Computed values

When Na<sub>3</sub>Mn<sub>2</sub>SbO<sub>6</sub> (space group C2/m) is calculated with r²SCAN+rVV10, the largest atomic spin magnetic moment is 4.370 Bohr magnetons.
When neutral V<sub>O</sub> (site 4 of 8) in Mg<sub>3</sub>Sn<sub>5</sub>O<sub>8</sub> (space group Pm) (32-atom supercell) is calculated with HSE06+D3(BJ), the computed max. energy gap near E<sub>F</sub> is 0.939 eV and the computed E<sub>gap</sub> (HOMO-LUMO) is 0.939 eV.
We ran HISS on a sheet of Fe<sub>2</sub>Ga<sub>2</sub>S<sub>5</sub> (space group P6<sub>3</sub>/mmc) (layer number N = 1) (remark: not the ground state; doubtful) and found that its electron affinity is 3.30 eV.
We ran PBEsol on Sc<sub>Pu</sub> in C15 PuIr<sub>2</sub> (sublattice concentration 1/8) and found that its a-axis lattice constant is 7.460 angstrom, its ⟨d⟩ from the doped site to its 16 NNs is 3.116 angstrom and its relative change in volume per atom is -0.710 %.
When neutral As<sub>P</sub> in B<sub>4</sub>PAsSb<sub>2</sub> (space group I-42m) (40-atom simulation cell, with respect to the elemental phases) is calculated with HSE06, the E<sub>form</sub> is 0.51 eV.
When neutral W<sub>Ru</sub> in WRuCo<sub>2</sub> (space group P4/mmm) (32-atom supercell) is calculated with PBEsol, the D(E) averaged from about 0.4 eV below to about 0.4 eV above E<sub>F</sub> is 0.863 states/eV per atom.
We ran r²SCAN on P<sub>Te</sub> in Hf<sub>6</sub>NiTe<sub>2</sub> (space group P31m) (sublattice concentration 1/6) and found that its D(E) averaged from about 0.4 eV below to about 0.4 eV above E<sub>F</sub> is 0.560 states/eV per atom.
We ran rVV10 on Bi<sub>2</sub>Se<sub>2</sub>Te (space group R3m) and found that its average volume per atom is 31.9 Å^3/atom. As measured, Bi2Se2Te (R-3m) has a volume of 29.43 Å³/atom (diffraction).